Calculated properties

Task: estimate the HSE06 result for Cs₂PdS₂ [Cmc2₁, no. 36] ((100) plane strained biaxially by -3.6%).
Answer: length of lattice vector a 3.755 Å, b-axis lattice constant 12.27 Å, cell length c 12.38 Å, ρ 5.081 g/cm³, mean nearest-neighbour distance 2.781 Å and minimum first-shell coordination distance d_min of S 2.388 Å

Experiment gives NbCo3 (C15, Fd-3m) at ambient pressure a saturation moment per atom of 0.128 μB.
Q: What does LAK give for NbCo₃ [I4/mmm, no. 139] (P = 6 GPa) (remark: doubtful: the cell isn't fully relaxed)?
A: The magnetic moment per atom is 0.9 μB/atom.

Q: What does HSE06 give for InSbF₆ [C2/m, no. 12] (ε_[100] = -1.5%, uniaxial)?
A: The volume per atom is 19 Å³/atom.

Q: What does r2SCAN+rVV10 give for ordered SnTiS₁.₅Te₂.₅ [P3m1, no. 156]?
A: The ρ is 5.594 g/cm³, the mean nearest-neighbour distance is 2.722 Å, the length of lattice vector a is 3.655 Å, the cell length c is 27.39 Å and the ⟨d⟩ from the Sn site to its 6 NNs is 2.852 Å.

Task: estimate the PBEsol+DMFT result for AuNiS2 [P2/c].
Answer: maximum dynamically screened moment of a d shell in the paramagnetic state 0.276 Bohr magnetons, largest unscreened (instantaneous) d-shell local moment 1.140 Bohr magnetons and quasiparticle mass enhancement 1.391

Task: estimate the TASK result for ordered GeTe₀.₅S₁.₅ [C2, no. 5] (ε_[010] = -0.5%, uniaxial).
Answer: calculated E_g 2.5 eV

Q: What does GGA-PBEsol give for MoCo₂Pt [P4/mmm, no. 123]?
A: The wavenumber of the lowest-lying optical phonon at the Brillouin zone centre (negative if imaginary) is -29.67 cm-1.

Task: estimate the rev-vdW-DF2 result for LiO₂Br [Cmcm, no. 63] (remark: doubtful).
Answer: hole conductivity effective mass (directional harmonic mean) 3.227 m0

Q: What does PET-OMat-S (machine-learned potential) give for BaBe2NiB2O6F2 [P-3]?
A: The elastic stiffness c44 is 48.38 GPa, the polycrystalline Poisson's ratio ν (Hill average) is 0.228, the polycrystalline longitudinal elastic wave velocity v_l is 6.828 km/s, the shear sound speed (polycrystalline) is 4.051 km/s and the Debye temperature Θ_D from the average sound velocity is 611.6 K.

Q: What does SevenNet-l3i5 (machine-learned potential) give for BaNiPb3 [I4mm]?
A: The B_0 is 48 GPa.

Q: What does MACE-MPA-0 (machine-learned potential) give for CdSrSc4O8 [P-31m]?
A: The formation energy per atom is -2.9 eV per atom.

Q: What does r²SCAN give for CsCr₅Se₈ [C2/m, no. 12]?
A: The volume per atom is 22 Å³/atom.

In the lab, La3NbO7 (Cmcm) shows a volume of 15.01 Å³/atom (diffraction).
Q: What does r²SCAN give for La₃NbO₇ [Cmcm, no. 63]?
A: The volume per atom is 15 Å³/atom.

Task: estimate the PET-OMat-S (machine-learned potential) result for Ti₃V₃C₄ [P3m1, no. 156].
Answer: volume per atom 11 Å³/atom

Task: estimate the RPA@r2SCAN result for MgGe2 [P6/mmm] (remark: doubtful: it includes the strain energy of another functional's geometry).
Answer: energy difference ΔE with respect to the R3̄m phase 206.4 meV per atom

Task: estimate the PET-OMat-S+D3(BJ) (machine-learned potential) result for HgBrI [Cmc21] (at 4 GPa).
Answer: volume per atom 29 Å³/atom